compound  symmetry  system  measured  method  remark  result
NiPt  R-3m  -  Ni0.5Pt0.5 (alloy, Fm-3m): ordered moment 0.28 μB (for Ni, magnetic diffuse neutron scattering)  DFT-LDA  -  DOS within ~0.2 eV of EF 1.627 states/eV per atom; Fermi velocity averaged over the Fermi surface 3.156 10⁵ m/s; spin polarization near EF -51.41 %; maximum atom-resolved spin moment 0.658 μ_B
tetragonal Re₂AgGa  P4/mmm, No. 123  at a pressure of 2 GPa  -  BLYP  -  DOS within ~0.2 eV of EF 0.877 states/eV per atom; Fermi velocity averaged over the Fermi surface 4.408 10⁵ m/s
BiVTe4  C2/m  -  -  DFT (PBE)  -  DOS within ~0.2 eV of EF 0.831 states/eV per atom; spin polarization near EF 42.07 %; maximum atom-resolved spin moment 1.423 μ_B
trigonal SnZrReSe₆  P3m1, No. 156  -  -  rSCAN  -  DOS within ~0.2 eV of EF 0.216 states/eV per atom; spin polarization near EF 7.18 %; maximum atom-resolved spin moment 2.192 μ_B
hexagonal tantalum(III) nitride  P6₃/mmc, No. 194  -  -  DFT (PBE)  -  DOS within ~0.2 eV of EF 0.259 states/eV per atom; Fermi velocity averaged over the Fermi surface 4.859 10⁵ m/s
Ru2FeV  Fm-3m  on the lattice of Ru2FeSn  -  DFT-LDA  -  DOS within ~0.2 eV of EF 0.942 states/eV per atom; Fermi velocity averaged over the Fermi surface 2.669 10⁵ m/s; spin polarization near EF -9.86 %; maximum atom-resolved spin moment 3.048 μ_B
monoclinic Pt₃NiGeSi₃  Pm, No. 6  at a pressure of 5 GPa  -  DFT (PBEsol)  -  DOS within ~0.2 eV of EF 0.269 states/eV per atom
TaWMo2  P2/m  -1% biaxial strain in the (001) plane  -  r2SCAN meta-GGA  -  DOS within ~0.2 eV of EF 0.383 states/eV per atom; Fermi velocity averaged over the Fermi surface 7.784 10⁵ m/s; E(ε) − E(0) 4.615 meV/atom; mean in-plane stress σ∥ (positive = tensile) -4.548 GPa
tetragonal ScNbGa₂  P4/mmm, No. 123  -  -  DFT (PBEsol)  -  DOS within ~0.2 eV of EF 0.683 states/eV per atom; Fermi velocity averaged over the Fermi surface 2.915 10⁵ m/s
hcp yttrium  P6₃/mmc, No. 194  -  -  DFT (PBE)  -  DOS within ~0.2 eV of EF 1.986 states/eV per atom; Fermi velocity averaged over the Fermi surface 2.572 10⁵ m/s
orthorhombic YReOs₂Si₂  Cmmm, No. 65  at a pressure of 4.5 GPa  -  DFT (PBE)  -  DOS within ~0.2 eV of EF 0.698 states/eV per atom
Ta2Nb3N5  Cm  -2% biaxial strain in the (001) plane  -  DFT (PBE)  -  DOS within ~0.2 eV of EF 0.080 states/eV per atom; E(ε) − E(0) 20.18 meV/atom; mean in-plane stress σ∥ (positive = tensile) -14.99 GPa
HfMoTe4  -  sheet, on the lattice of TiMoTe4  -  LDA (VWN)  doubtful  DOS within ~0.2 eV of EF 0.478 states/eV per atom
CrVO3  R3  -  -  PBE+rVV10L  -  DOS within ~0.2 eV of EF 0.718 states/eV per atom; spin polarization near EF 25.86 %; maximum atom-resolved spin moment 2.537 μ_B
Pd3Bi2Te2  R-3m  -  -  DFT (PBE)  -  DOS within ~0.2 eV of EF 0.404 states/eV per atom
rhombohedral In₂GaAlSe₆  R3, No. 146  -  -  revTPSS  doubtful  DOS within ~0.2 eV of EF 0.009 states/eV per atom
orthorhombic Ag₅AuSn₂  Pmm2, No. 25  in the Ag₅CuSn₂ lattice  -  revPBE  -  DOS within ~0.2 eV of EF 0.287 states/eV per atom
tetragonal SrIn₂Si₂  I4/mmm, No. 139  in the SrAg₂Si₂ lattice  -  DFT (PBE)  -  DOS within ~0.2 eV of EF 0.488 states/eV per atom
tantalum disulphide  -  freestanding sheet  -  r2SCAN meta-GGA  -  DOS within ~0.2 eV of EF 0.515 states/eV per atom; mean 2D Young's modulus 93.47 N/m
cubic BaTaO₃  Pm3̄m, No. 221  under biaxial strain of -1.5% in the (111) plane  -  DFT (PBE)  doubtful  DOS within ~0.2 eV of EF 0.238 states/eV per atom
RuSi2  Fm-3m  on the lattice of CoSi2  -  DFT (PBE)  -  DOS within ~0.2 eV of EF 0.597 states/eV per atom; Fermi velocity averaged over the Fermi surface 6.551 10⁵ m/s
trigonal CoNiTe₂  P3̄m1, No. 164  at a pressure of 20 GPa  -  r2SCAN meta-GGA  -  DOS within ~0.2 eV of EF 0.559 states/eV per atom; Fermi velocity averaged over the Fermi surface 4.083 10⁵ m/s
cubic IrPt  Pm3̄m, No. 221  -  -  r2SCAN meta-GGA  -  DOS within ~0.2 eV of EF 1.450 states/eV per atom; Fermi velocity averaged over the Fermi surface 3.812 10⁵ m/s; E − E(Cmmm) 201.5 meV/atom
tetragonal potassium tetrafluoropalladate(II)  I4/mmm, No. 139  -  -  r2SCAN meta-GGA  -  DOS within ~0.2 eV of EF 0.221 states/eV per atom
Hf2NbN3  P-3m1  -  -  DFT (PBEsol)  -  DOS within ~0.2 eV of EF 0.325 states/eV per atom
trigonal BaGa₂H₂  P3̄m1, No. 164  -  -  vdW-DF-cx  -  DOS within ~0.2 eV of EF 0.047 states/eV per atom
Ge3C  C2/m  -2% biaxial strain in the (010) plane  -  r2SCAN meta-GGA  -  DOS within ~0.2 eV of EF 0.049 states/eV per atom; E(ε) − E(0) 10.63 meV/atom; mean in-plane stress σ∥ (positive = tensile) -5.130 GPa
Ta2Si3C5  P3m1  -  -  DFT-LDA  -  DOS within ~0.2 eV of EF 0.296 states/eV per atom
rock-salt TiN  Fm-3m  -  shear modulus 192 GPa (cubic), Young's modulus 450 GPa (298 K), C11 625 GPa (cubic), C12 165 GPa (cubic)  DFT (PBE)  -  DOS within ~0.2 eV of EF 0.426 states/eV per atom; Fermi velocity averaged over the Fermi surface 7.005 10⁵ m/s; VRH shear modulus G 185.1 GPa; Young's modulus (Voigt–Reuss–Hill average) 454.1 GPa; C11 577.1 GPa; C12 127.4 GPa
orthorhombic RuCo  Cmmm, No. 65  -  -  DFT-LDA  -  DOS within ~0.2 eV of EF 1.796 states/eV per atom; Fermi velocity averaged over the Fermi surface 3.004 10⁵ m/s; spin polarization near EF -25.18 %; maximum atom-resolved spin moment 1.570 μ_B
Pd4Se  P-421c  -  -  r2SCAN meta-GGA  -  DOS within ~0.2 eV of EF 0.462 states/eV per atom
orthorhombic FePtPdNi  Pmmm, No. 47  -  -  DFT (PBEsol)  -  DOS within ~0.2 eV of EF 0.876 states/eV per atom; Fermi velocity averaged over the Fermi surface 2.987 10⁵ m/s; spin polarization near EF -57.56 %; maximum atom-resolved spin moment 3.120 μ_B